DFT results

## Sr2FeAuO6 (R-3)
MACE-MPA-0 (machine-learned potential) results
remark: not the ground state; without LO-TO splitting
top zone-centre optical mode: 551 cm^-1

## Mo2SSeTe2 (P3m1)
rVV10 results
remark: without LO-TO splitting
top zone-centre optical mode: 389 cm^-1

## Al4SiC4 (P63mc), ε_[11-20] = +0.75%, uniaxial
PBEsol results
remark: without LO-TO splitting
top zone-centre optical mode: 888 cm^-1

## wurtzite ZnTe (P63mc)
WC results
remark: without LO-TO splitting
top zone-centre optical mode: 185 cm^-1
experiment: ZnTe (zinc blende, F-43m): highest zone-centre phonon = 177 cm⁻¹ (single crystal, 300 K, off-resonance Raman)

## In4GaP3Sb2 (R3m), P = 8 GPa
SOGGA11 results
remark: without LO-TO splitting
top zone-centre optical mode: 349 cm^-1

## Hf2ZrTiN2 (Amm2)
PET-MAD-S 1.6 (machine-learned potential) results
remark: without LO-TO splitting
top zone-centre optical mode: 579 cm^-1

## NaScTe2 (P-3m1)
PBEsol results
remark: without LO-TO splitting
top zone-centre optical mode: 257 cm^-1

## LaNiO2 (P4/mmm)
PET-OMat-S (machine-learned potential) results
remark: without LO-TO splitting
top zone-centre optical mode: 528 cm^-1

## La2FeZnO6 (R-3)
r2SCAN results
remark: doubtful; without LO-TO splitting
top zone-centre optical mode: 643 cm^-1

## Sn2Ge5C (Cmm2)
PBEsol results
remark: without LO-TO splitting
top zone-centre optical mode: 485 cm^-1

## Sn2STeSe2 (Cm)
r2SCAN+D3(BJ) results
remark: without LO-TO splitting
top zone-centre optical mode: 349 cm^-1

## ordered ZnS0.5Se0.5 (I-42d)
PET-OMat-S (machine-learned potential) results
remark: without LO-TO splitting
top zone-centre optical mode: 294 cm^-1

## ZrTiSe2Te2 (P3m1), ε_[11-20] = +1%, uniaxial
rVV10 results
remark: without LO-TO splitting
top zone-centre optical mode: 259 cm^-1

## Cd4HgSeTe4 (I-4), ε_[110] = -1.2%, uniaxial
Stillinger-Weber (force field) results
remark: without LO-TO splitting
top zone-centre optical mode: 230 cm^-1

## ScGaAl2N4 (Cmmm)
PBEsol results
remark: without LO-TO splitting
top zone-centre optical mode: 737 cm^-1

## BaHOBr (P63mc)
r2SCAN+D3(BJ) results
remark: without LO-TO splitting
top zone-centre optical mode: 3751 cm^-1

## Ru2Si (Fm-3m)
PBEsol results
remark: without LO-TO splitting
top zone-centre optical mode: 405 cm^-1

## HfTaCoNi (Amm2)
r2SCAN results
remark: without LO-TO splitting
top zone-centre optical mode: 250 cm^-1

## Rb2SrCd2S4 (C2/m)
PET-OMAD-S (machine-learned potential) results
remark: without LO-TO splitting
top zone-centre optical mode: 290 cm^-1

## ZnPbP2 (I-42d), (001) in-plane biaxial strain of +3%
vdW-DF2 results
remark: without LO-TO splitting
top zone-centre optical mode: 268 cm^-1

## Li5AgCu4 (Cmmm)
PBEsol results
remark: without LO-TO splitting
top zone-centre optical mode: 449 cm^-1

## In4Al3P6As (R3m)
PBEsol results
remark: without LO-TO splitting
top zone-centre optical mode: 444 cm^-1

## TaNb2Cr2Mo (Cmmm)
r2SCAN results
remark: without LO-TO splitting
top zone-centre optical mode: 261 cm^-1

## Cd3Zn2Se2Te3 (R3m)
Stillinger-Weber (force field) results
remark: without LO-TO splitting
top zone-centre optical mode: 293 cm^-1

## CuInSnTe3Se (P1)
r2SCAN results
remark: without LO-TO splitting
top zone-centre optical mode: 203 cm^-1

## SrRhAl4Si2 (P4/mmm)
r2SCAN results
remark: without LO-TO splitting
top zone-centre optical mode: 420 cm^-1

## Ag2HgGeS3Te (Cm), +3% biaxial strain in the (001) plane, other dimensions held
optPBE-vdW results
remark: without LO-TO splitting
top zone-centre optical mode: 307 cm^-1

## chalcopyrite MgGeP2, (100) in-plane biaxial strain of +1%
SevenNet-0 (machine-learned potential) results
remark: without LO-TO splitting
top zone-centre optical mode: 329 cm^-1

## ordered HgS0.25Se0.75 (P-4m2)
r2SCAN results
remark: without LO-TO splitting
top zone-centre optical mode: 229 cm^-1

## NiW3B4 (Cm), +1.8% shear deformation between [100] and [010]
PBEsol results
remark: without LO-TO splitting
top zone-centre optical mode: 767 cm^-1

## Y2GaSi2 (Immm)
PBEsol results
remark: without LO-TO splitting
top zone-centre optical mode: 389 cm^-1

## Mg2GeO4 (Imma), uniaxial [001] strain of +2%, laterally clamped
HSE06 results
remark: without LO-TO splitting
top zone-centre optical mode: 800 cm^-1
experiment: unstrained Mg2GeO4 (Fd-3m): highest zone-centre phonon = 777 cm⁻¹ (powder, Raman)